| Formula | Symmetry | System | measured | Method | Volume [Å^3/atom] |
|---|---|---|---|---|---|
| Hf2SnGeO8 | Immm | +1% biaxial strain in the (100) plane | - | r²SCAN | 12 |
| fcc Ru | - | - | Ru (P63/mmc): volume = 13.55 Å³/atom (diffraction) | GGA-PBEsol | 13 |
| Ga₃As₂Sb | Imm2 | (100) plane strained biaxially by -1% | - | GGA-PBEsol | 24 |
| SnSiO₄ | P2₁/c | (001) plane strained biaxially by +2.4% | - | rigid-ion Morse (force field) | 10 |